DFT results

Crystal, Symmetry, System, expt., Method, Remark, Result
Ag2CuSn, Pm, +0.8% uniaxial strain along [010], -, GGA-PBE, -, distance from Ag to its farthest first-shell neighbor 3.260 Å; mean lateral strain ε_lat -0.329 %
AsPN2I4, Cm, -, -, PBE+D3(BJ), doubtful, conduction-band effective mass 1.37 m_0
Pb2GeSiO8, Cmm2, -, -, r2SCAN meta-GGA, -, shear modulus (VRH average) 86.80 GPa; VRH Young's modulus 226.3 GPa; polycrystalline Poisson's ratio ν (Hill average) 0.303; longitudinal acoustic velocity (polycrystalline average) 6.180 km/s; vt (polycrystal) 3.282 km/s
Hf6CoNi3Si6, Cm, -1.5% (001) biaxial strain, -, GGA-PBEsol, -, "near-Fermi-level density of states (DOS, window half-width ≈ 0.4 eV) 0.543 states/eV per atom; mean in-plane stress (negative in compression) -5.472 GPa"
CdPt2, Fd-3m, -, -, GGA-PBE, -, lowest zone-centre optic mode frequency (negative when imaginary) -52.11 cm⁻¹
HgMnTe2, P-4m2, -, -, WC, not the ground state, maximum spin magnetic moment on a single atom 4.270 μ_B
TiNbCuRuAl4, P-4m2, uniaxial strain ∥ [100]: -1.5%, -, PET-OMAD-S (machine-learned potential), -, ΔE vs. the undeformed cell 0.609 meV atom⁻¹; tension-positive uniaxial stress -0.672 GPa
SiO2, P6_222, uniaxial strain ∥ [1-100]: +0.75%, unstrained SiO2 (P6222): volume 13.23 Å³/atom (diffraction), GGA-PBEsol, -, volume per atom 13.9 Å3/atom
α-Sn, Fd-3m, -, "Debye temperature 210 K (gray); Sn (I41/amd): longitudinal speed of sound 3.32 km/s (polycrystal, 295 K), transverse speed of sound 1.67 km/s (polycrystal, 295 K); Sn (phase not stated): microindentation hardness 7.1 kgf/mm² (projected-area hardness from both Knoop diagonals, 0.98 N load, high-purity metal, Knoop indenter)", GFN1-xTB (tight binding), -, estimated Vickers hardness (empirical correlation) 2.425 GPa; longitudinal acoustic velocity (polycrystalline average) 3.742 km/s; vt (polycrystal) 1.675 km/s; elastic Debye temperature θD 172.9 K
cubic SnTiO3, -, -, -, GGA-PBE, -, E_form -2.16 eV per atom
2H-WSe2, -, uniaxial strain ∥ [1-100]: +1.6%, unstrained WSe2 (P63/mmc): highest zone-centre phonon 310 cm⁻¹ (resonant Raman scattering), vdW-DF-cx, without LO-TO splitting, highest-frequency Γ mode without LO–TO splitting 302 cm⁻¹
HfZrN2, C2/m, -, -, GGA-PBE, -, volume per atom 12.0 Å3/atom